Computed values

[HISS] CaSi₂ (space group P4₃32): volume = 21 Å³/atom; vs experimental value: CaSi2 (P-3m1): volume 22.25 Å³/atom (diffraction)
[DFT (LDA)] SnB₂TiS₆ (space group R3̄), +1% (0001) biaxial strain (remark: without LO-TO splitting): highest zone-center phonon frequency = 824 cm-1
[hybrid DFT (HSE06)] WCu₂Ni (space group P4/mmm), lattice fixed to that of WRu₂Ni (remark: without LO-TO splitting): highest zone-center phonon frequency = 223 cm-1
[hybrid DFT (HSE06)] LaYBiTe (space group Cm): volume = 33 Å³/atom
[PET-OMAD-S (machine-learned potential)] InGa₂N₂As (space group Imm2): volume = 16 Å³/atom
[DFT (PBEsol)] LaCuP (space group P6₃/mmc): shear modulus (Hill average) = 68.50 GPa, Young's modulus (Hill average) = 169.6 GPa, elastic constant C11 = 214.3 GPa, elastic constant C12 = 68.45 GPa, elastic constant C13 = 63.03 GPa, elastic constant C33 = 161.5 GPa
[DFT (PBEsol)] Ga₅AlN₂P₄ (space group P3m1), -0.8% (112̄0) biaxial strain (remark: without LO-TO splitting): highest zone-center phonon frequency = 627 cm-1
[DFT (r2SCAN)] Lu₁₀CuAu (space group I4/mmm), under uniaxial strain of -1.2% in the [001] direction: volume = 26 Å³/atom
[DFT (PBEsol)] Cs₃NaW₂O₈ (space group P3̄m1): formation energy = -2.2 eV/atom
[hybrid DFT (HSE06)] SrMgC₄ (space group Cmmm): calculated smallest direct gap = 3.844 eV
[optB88-vdW] MgCd₃HgTe₅ (space group R3m) (remark: doubtful: it includes the strain energy of another functional's geometry): formation energy = -0.4 eV/atom
[DFT (PBEsol)] Zr2TiV3O2 (space group Imm2): volume = 13 Å³/atom
[DFT (r2SCAN)] stannite-type Cu₂ZnGeSe₄, under uniaxial strain of -2.4% in the [100] direction (remark: doubtful: the gap is so narrow that the bands may be crossed or inverted): calculated smallest direct gap = 0.066 eV; vs experimental value: unstrained Cu2ZnGeSe4 (I-4): band gap 1.38 eV (powder, diffuse reflectance)
[DFT (LDA)] In3GaTeS3 (space group Pm), +0.5% biaxial strain in the (001) plane (remark: doubtful: it relaxed to a cell whose proportions differ from the given one's by over 8%): volume = 24 Å³/atom
[DFT (r2SCAN)] Al₂CO (space group R3̄m): calculated band gap = 1.2 eV
[DFT (PBEsol)] Sr₂PdGe (space group Amm2), lattice fixed to that of Ba₂PdGe: electron-phonon coupling constant λ = 0.671, electrons' mean free path at 300 K = 3.247 nm
[hybrid DFT (HSE06)] CuCd (space group Pnma): calculated band gap = 0.0 eV
[DFT (r2SCAN)] Sc₃CuO₆ (space group P1̄): lattice constant a = 3.259 Å, lattice constant b = 5.135 Å, lattice constant c = 6.605 Å, density = 4.525 g/cm³, mean distance to the nearest neighbour = 1.949 Å, shortest distance from Sc to its first shell of neighbours = 2.059 Å
[DFT (r2SCAN)] AgCd₂InSe₂S₂ (space group Fmm2): volume = 27 Å³/atom
[DFT (r2SCAN)] Rb4HCl2Br (space group P2/m), on the lattice of Cs4HCl2Br: mean distance to the nearest neighbour = 3.474 Å, mean distance from the Rb site to its 6 nearest neighbours = 3.501 Å
[DFT (PBEsol)] CuHg2GaS4 (space group I-4): bulk modulus = 72 GPa
[DFT (LDA)] Mo₃Rh (space group Fm3̄m): density of states within about 0.2 eV of the Fermi level = 1.834 states/eV per atom, mean Fermi velocity = 2.539 10⁵ m/s
[hybrid DFT (HSE06)] MgLu₂N (space group P6₃/mmc): calculated band gap = 0.0 eV
[DFT (r2SCAN)] TiPd2Sn (space group I4/mmm): resistivity times mean free path, ρλ (mean over directions) = 18.48 10⁻¹⁶ Ω m², resistivity times mean free path, ρλ (in the basal plane) = 18.98 10⁻¹⁶ Ω m², resistivity times mean free path, ρλ (along c) = 17.55 10⁻¹⁶ Ω m², Poisson's ratio (Hill average) = 0.418, longitudinal speed of sound in a polycrystal = 4.552 km/s, transverse speed of sound in a polycrystal = 1.704 km/s
[hybrid DFT (HSE06)] thortveitite-type Sc₂Ge₂O₇: calculated band gap = 6.4 eV
[DFT (r2SCAN)] Cu₂Ga₂TeS₃ (space group C2): volume = 21 Å³/atom
[rev-vdW-DF2] InGaSSe (space group Cm), -0.75% (001) biaxial strain: volume = 24 Å³/atom
[DFT (PBEsol)] MgTi₂Rh₃ (space group P4/mmm): elastic constant C33 = 237.4 GPa, elastic constant C44 = 74.19 GPa, Drude plasma energy (mean over directions) = 3.426 eV, Drude plasma energy (in the basal plane) = 3.961 eV, Drude plasma energy (along c) = 1.959 eV, resistivity times mean free path, ρλ (mean over directions) = 15.04 10⁻¹⁶ Ω m²
[DFT (PBEsol)] NaLa₂TaS₅O (space group P1): calculated band gap = 0.8 eV
[r²SCAN+rVV10] MoNbAl₂ (space group P4/mmm), lattice fixed to that of TiNbAl₂ (remark: doubtful): mean Fermi velocity = 5.184 10⁵ m/s
[HSE12s] Ti₃Co (space group P6₃/mmc), lattice fixed to that of Ti₃Ga: density of states within about 0.2 eV of the Fermi level = 1.031 states/eV per atom
[DFT (PBEsol)] MgV₂S₆ (space group C2/m): calculated band gap = 0.6 eV